At the r2SCAN+rVV10 level, AgCSe₃ (R3̄c) shows a density of states within about 0.2 eV of the Fermi level of 0.402 states/eV per atom.
According to PBEsol, TiMoFe (Imma) (lattice parameters set to ScMoFe values) has a mean distance to the nearest neighbour of 2.653 Å and a mean distance from the Ti site to its 16 nearest neighbours of 3.010 Å.
According to LDA, C₈H₈Fe₂N₈O₄S₂ (P1̄) (at a pressure of 0.5 GPa) has a volume of 10.4 Å³/atom. Measurements on C8H8Fe2N8O4S2 (P-1) at ambient pressure find a volume of 12.20 Å³/atom (183 K, diffraction).
According to r2SCAN+D3(BJ), TaPtSe4 (P-3m1) has a density of states within about 0.2 eV of the Fermi level of 0.356 states/eV per atom.